Crystal	Space group	System	Method	Remark	Result	experiment
MgTe	F-43m	+2% uniaxial strain along [110], other dimensions held	AM05	-	E_strained − E_unstrained 2.964 meV/atom; stress along the uniaxial loading direction (positive for tension) 1.086 GPa	-
W3Mo3Pt2	P-4m2	-	DFT (PBEsol)	-	bulk modulus 305 GPa	-
Au	-	(111) plane strained biaxially by -3%	N12	-	average volume per atom 16.9 Å³/atom	unstrained Au (Fm-3m): volume 16.88 Å³/atom (293 K, diffraction)
Ba2BiSbO6	R-3	-2% biaxial strain in the (0001) plane	PBEsol+D3(BJ)	-	average volume per atom 15.3 Å³/atom	unstrained Ba2BiSbO6 (R-3): volume 15.66 Å³/atom (diffraction)
Ba5Se4Te	Immm	-	DFT-LDA	doubtful: it includes the strain energy of another functional's geometry	heat of formation -2.02 eV/atom	-
HfTaSi2C4	P3m1	-	WC	doubtful: it includes the strain energy of another functional's geometry	heat of formation -0.06 eV/atom	-
Ta5Nb3	P4/mmm	-	DFT (PBEsol)	-	min. optical phonon freq. at Γ (imag. as negative) 37.62 cm⁻¹; ρ_ph(300 K) in the ab plane 15.46 μΩ-cm; c-axis electron-phonon resistivity at 300 K 16.80 μΩ-cm; EPC constant λ 1.054; mean free path of electrons at 300 K 2.994 nm	-
Hf6O	P-31m	-	HSE06 hybrid DFT	without LO-TO splitting	ω_max(Γ) 426 cm⁻¹	-